{"compound": "TaIr3Si2", "space_group": "No. 123", "method": "HISS", "volume per atom [Å³ per atom]": 14}
{"compound": "U2N3", "space_group": "P-3m1", "system": "(0001) surface, 5.7 Å film", "method": "HSEsol", "largest on-site spin moment [μ_B]": 1.381}
{"compound": "(010) Y6AuSe5 surface", "space_group": "No. 12", "system": "18.2-Å-thick slab", "method": "PBEsol", "mean NN distance [Å]": 2.824, "vertical distance between the film's topmost and bottommost nuclei [Å]": 16.42, "minimum nearest-neighbour distance [Å]": 2.722}
{"compound": "WGe2", "space_group": "No. 63", "method": "LAK", "electronic density of states near the Fermi level (within about 0.4 eV) [states/eV per atom]": 0.334}
{"compound": "La5FeAg2", "space_group": "Pbam", "system": "(010) surface, 6.1 Å film", "method": "PBEsol", "vacuum work function [eV]": 3.2}
{"compound": "V5RhSi2", "space_group": "No. 115", "system": "neutral missing vanadium atom (site 1 of 2), 32-atom host supercell, chemical potentials taken from the elemental phases", "method": "PBEsol", "defect formation enthalpy ΔH_f [eV]": 2.4}
{"compound": "Ti6NiBi2", "space_group": "No. 157", "method": "LDA", "electronic density of states near the Fermi level (within about 0.4 eV) [states/eV per atom]": 1.079}
{"compound": "Sc2NiAl4Si2", "system": "thin (001)-oriented layer, around 9 Å in thickness, indices relative to the ordered structure's axes", "method": "LDA", "electronic density of states near the Fermi level (within about 0.2 eV) [states/eV per atom]": 0.655}
{"compound": "AlB2N3", "system": "2D sheet", "method": "TASK", "remark": "doubtful", "calculated widest band gap in the vicinity of the Fermi level [eV]": 5.340, "calculated highest occupied to lowest unoccupied eigenvalue gap [eV]": 5.340}
{"compound": "FeSi", "space_group": "No. 221", "method": "r2SCAN", "volume per atom [Å³ per atom]": 10}
{"compound": "Sn2GeSi9", "space_group": "No. 25", "system": "neutral antisite silicon on the germanium sublattice, 48-atom host supercell", "method": "r2SCAN", "avg. 1NN radial relaxation around the defect (+ outward, − inward) [Å]": -0.036, "maximum host-atom displacement Δr_max [Å]": 0.037}
{"compound": "Ba3Au2Zn2As4", "space_group": "P-3m1", "method": "HSE06", "calculated highest occupied to lowest unoccupied eigenvalue gap [eV]": 0.072}
{"compound": "MgCd6ZnS8", "space_group": "No. 111", "system": "neutral missing sulfur atom (next to 3 Cd and 1 Mg), 32-atom host supercell, chemical potentials taken from the elemental phases", "method": "PBEsol", "defect formation enthalpy ΔH_f [eV]": 2.8}
{"compound": "RbAuS2O8", "space_group": "No. 2", "system": "neutral hydrogen in an interstitial position, 36-atom host supercell", "method": "PBEsol", "M_tot per cell [μ_B]": 1, "largest on-site spin moment [μ_B]": 0.472}
{"compound": "VTa2NbC4", "space_group": "R-3m", "system": "Cr substituting for Nb, 1 in 4", "method": "r2SCAN", "a-axis lattice constant [Å]": 3.112, "c-axis length [Å]": 30.22, "average of the 6 shortest interatomic distances from the doping site [Å]": 2.195, "volumetric strain based on volume per atom [%]": -0.713}
{"compound": "Pd2Au8Al", "space_group": "No. 12", "method": "EAM (force field)", "volume per atom [Å³ per atom]": 17}
{"compound": "Ga4Al4NP7", "space_group": "No. 8", "system": "neutral oxygen in an interstitial position, 32-atom host supercell", "method": "HSE06", "remark": "doubtful: the cells may differ in a second way, such as a distortion that only some of them made, so their differences needn't come from the stated change", "calculated widest band gap in the vicinity of the Fermi level [eV]": 1.767, "calculated highest occupied to lowest unoccupied eigenvalue gap [eV]": 1.767}
{"compound": "NaLiCa2In2F12", "space_group": "No. 143", "method": "PBEsol", "volume per atom [Å³ per atom]": 11}
{"compound": "Ga2SnI6", "space_group": "No. 146", "method": "LDA", "hole effective mass (harmonic mean over directions) [m0]": 1.294}
{"compound": "VMn2Ga", "space_group": "No. 225", "method": "LDA+SOC", "remark": "doubtful", "electronic density of states near the Fermi level (within about 0.2 eV) [states/eV per atom]": 0.935, "largest on-site spin moment [μ_B]": 1.449, "magnitude of the largest atomic orbital magnetic moment [μ_B]": 0.037, "measured": "ordered moment = 1.28 μB (for Mn, with roughly 8% anti-site disorder, at 6 K, by neutron diffraction)"}
{"compound": "Ti3SnO8", "space_group": "No. 71", "method": "PET-MAD-S 1.6+D3(BJ) (machine-learned potential)", "energy of mixing ΔE_mix (reference states: SnO2 and TiO2, both in space group P42/mnm) [meV per atom]": 25.70}
{"compound": "(110) VWGe4 surface", "space_group": "No. 123", "system": "4.6-Å-thick slab", "method": "r2SCAN", "calculated band gap [eV]": 0.0}
{"compound": "Ba4Sr5Ir", "space_group": "No. 139", "system": "neutral missing barium atom, 30-atom host supercell, chemical potentials taken from the elemental phases", "method": "r2SCAN+SOC", "remark": "doubtful: it includes the strain energy of another functional's geometry", "defect formation enthalpy ΔH_f [eV]": 1.0}
{"compound": "(001) Co2PtNi8 surface", "space_group": "No. 12", "system": "5.4-Å-thick slab", "method": "PBEsol", "magnetic moment [μ_B/atom]": 0.9}